Calculations on CaTiF6 (Fm-3m, #225) with HSE06 yield a calculated minimum direct energy gap of 7.075 eV. With vdW-DF2, we obtain for a (010) slab of ordered Hf0.5Ti0.5Ge2 (Amm2, #38) (7.4 Å film) an average DOS within approximately ±0.2 eV of the Fermi level of 0.732 states/eV per atom. With MEAM (force field), we obtain for a (001) slab of V (Im-3m, #229) (7.4 Å film) an E_surf of 2.74 J/m². As measured, V (bcc, Im-3m) has a mean surface energy of 2.5 J/m². Calculations on Se substituting for Cl in a sheet of ZrBrCl (25% Se) with LDA (remark: doubtful) yield a workfunction of 4.89 eV. With r²SCAN+SOC, we obtain for a (110) slab of Ta2Mo (I4/mmm, #139) (4.5 Å film) a workfunction of 4.60 eV. Calculations on the (010) surface of AlNbO4 (C2/c) (10.1 Å film) with r²SCAN+rVV10 yield a CBM depth below vacuum of 4.02 eV. Calculations on a sheet of CdI2 (P-3m1) (2 layers) with HSE03 yield an electron band mass of 0.44 m_e. With BLYP, we obtain for a (100) slab of PdCu3 (I4/mmm, #139) (5.5 Å film) an average DOS within approximately ±0.2 eV of the Fermi level of 0.264 states/eV per atom. Calculations on a (100) slab of VWMoGe6 (Fmm2, #42) (9.3 Å film) with r²SCAN+rVV10 yield an average DOS within approximately ±0.2 eV of the Fermi level of 0.555 states/eV per atom, a spin polarisation near the Fermi level of -2.71 % and a maximum spin magnetic moment on a single atom of 2.304 μ_B. With r²SCAN+SOC, we obtain for a (100) slab of Mg3Rh2Zn4 (C2/m, #12) (8.3 Å film) (remark: doubtful: it includes the strain energy of another functional's geometry) an E_surf of 1.49 J/m². With r2SCAN, we obtain for a Si(P) center in BaYP2O8 (P-3m1, #164) (1 in 6) a lattice parameter along the a axis of 5.404 Å, a length of lattice vector c of 7.663 Å, a mean dopant-site bond length (CN = 4) of 1.617 Å and a volume change per atom of 0.713 %. Calculations on Ca3Al2Si2 (Immm, #71) with CHGNet 0.3.0 (machine-learned potential) yield a mean atomic volume of 24.3 Å³/atom. As measured, Ca3Al2Si2 (Immm) has a volume of 23.85 Å³/atom (diffraction). Calculations on a (11-20) slab of Co2AgAl (P3m1, #156) (6.7 Å film) with HSE06 yield a workfunction of 4.18 eV. Calculations on a neutral Al-on-Ti antisite in TiAl7 (P2/m) (32-atom cell) with r2SCAN yield an avg. 1NN radial relaxation around the defect (+ outward, − inward) of 0.012 Å and a largest displacement of a host atom of 0.111 Å. Calculations on the (100) surface of BaCuSi (P4/nmm) (6.2 Å film) with PBEsol yield an E_surf of 0.68 J/m². Calculations on RhIrPt2 (F222, #22) with MACE-MPA-0 (machine-learned potential) yield a Voigt–Reuss–Hill shear modulus of 118.6 GPa, a Young's modulus (Voigt–Reuss–Hill average) of 313.2 GPa, an E_mix (ref. RhPt3 and RhIr3, both I4/mmm) of 33.27 meV atom⁻¹, a Poisson's ratio (Voigt–Reuss–Hill average) of 0.321, a longitudinal acoustic velocity (polycrystalline average) of 4.839 km s⁻¹ and a polycrystalline transverse sound velocity of 2.486 km s⁻¹.